Computed values

Q: What does r2SCAN give for Ag3Cu2Mg3 [P-62m] (at the lattice parameters of Mg3Pd2Ag3)?
A: The density of states within about 0.2 eV of the Fermi energy is 0.307 states/eV per atom.

Q: What does r2SCAN give for Au2PdSn4 [R-3m] (+3% uniaxial deformation along [0001])?
A: The density of states within about 0.2 eV of the Fermi energy is 0.390 states/eV per atom, the total energy per atom referenced to zero strain is 4.105 meV atom⁻¹ and the tension-positive uniaxial stress is 1.907 GPa.

Q: What does HISS give for Y5Te [P4/mmm]?
A: The density of states within about 0.2 eV of the Fermi energy is 1.324 states/eV per atom.

Q: What does GFN1-xTB (tight binding) give for Pt2S2Se4Ti [P3m1] (remark: doubtful: it relaxed to a cell whose proportions differ from the given one's by over 8%)?
A: The density of states within about 0.2 eV of the Fermi energy is 1.160 states/eV per atom.

Q: What does HSE06 give for CuLiPt2 [Fm-3m]?
A: The density of states within about 0.2 eV of the Fermi energy is 0.381 states/eV per atom, the mean Fermi velocity ⟨vF⟩ is 6.374 10⁵ m/s, the Hill shear modulus is 35.24 GPa, the aggregate Young's modulus Y (VRH) is 98.34 GPa, the C11 is 163.6 GPa and the C12 is 152.9 GPa.

Task: estimate the r2SCAN result for iron monosilicide [Pm-3m] (external pressure of 12 GPa).
Answer: density of states within about 0.2 eV of the Fermi energy 0.324 states/eV per atom, mean Fermi velocity ⟨vF⟩ 1.671 10⁵ m/s, Hill shear modulus 161.8 GPa, aggregate Young's modulus Y (VRH) 416.5 GPa, C11 575.4 GPa and C12 200.6 GPa
When FeSi (P213) at ambient pressure is measured, the shear modulus is 116.5 GPa (ultrasonic interferometry with synchrotron X-rays) and the Young's modulus is 310 GPa.

Q: What does r2SCAN give for CaIrNiP2 [I-4m2]?
A: The density of states within about 0.2 eV of the Fermi energy is 0.587 states/eV per atom, the direction-averaged Drude plasma frequency is 3.393 eV, the in-plane Drude plasma frequency is 2.945 eV, the c-axis Drude plasma frequency is 4.146 eV, the ρ0λ averaged over transport directions is 17.04 10⁻¹⁶ Ω m² and the product of resistivity and electron mean free path in the ab plane is 22.47 10⁻¹⁶ Ω m².

Task: estimate the HSEsol result for CoCu2In [P4/mmm] (remark: doubtful: the run may have ended in a false, metastable or unconverged electronic or spin state).
Answer: density of states within about 0.2 eV of the Fermi energy 0.235 states/eV per atom and mean Fermi velocity ⟨vF⟩ 6.113 10⁵ m/s

Q: What does HSE06 give for FeNbV [Imma] ((010) in-plane biaxial strain of -2.4%)?
A: The density of states within about 0.2 eV of the Fermi energy is 0.446 states/eV per atom, the total energy per atom referenced to zero strain is 24.11 meV atom⁻¹ and the average in-plane stress (tensile positive) is -12.24 GPa.

Task: estimate the r2SCAN result for Mo3Ni [Pm-3n] (on the lattice of Ta3Ni).
Answer: density of states within about 0.2 eV of the Fermi energy 1.316 states/eV per atom and highest spin magnetic moment among all atomic sites 0.000 μB

Q: What does optPBE-vdW give for Heusler TiRu2Sn [Fm-3m]?
A: The density of states within about 0.2 eV of the Fermi energy is 0.182 states/eV per atom and the mean Fermi velocity ⟨vF⟩ is 1.841 10⁵ m/s.

Q: What does LDA give for Sr2YScAg4Zn2 [C222]?
A: The density of states within about 0.2 eV of the Fermi energy is 0.896 states/eV per atom.

Q: What does optPBE-vdW give for Al2Au2Sr [I4/mmm]?
A: The density of states within about 0.2 eV of the Fermi energy is 0.506 states/eV per atom.

Q: What does rMS-RPBEl give for AlHfZn4 [P6/mmm]?
A: The density of states within about 0.2 eV of the Fermi energy is 0.265 states/eV per atom.

Task: estimate the PBEsol result for MnPt8 [I4/mmm] (+2.25% shear strain between [100] and [001]).
Answer: density of states within about 0.2 eV of the Fermi energy 1.203 states/eV per atom, spin polarisation near the Fermi level 27.54 %, highest spin magnetic moment among all atomic sites 3.629 μB, total energy per atom referenced to zero strain 2.619 meV atom⁻¹ and τ 2.524 GPa

Q: What does LDA give for PbTe2 [I4/mcm]?
A: The density of states within about 0.2 eV of the Fermi energy is 0.142 states/eV per atom.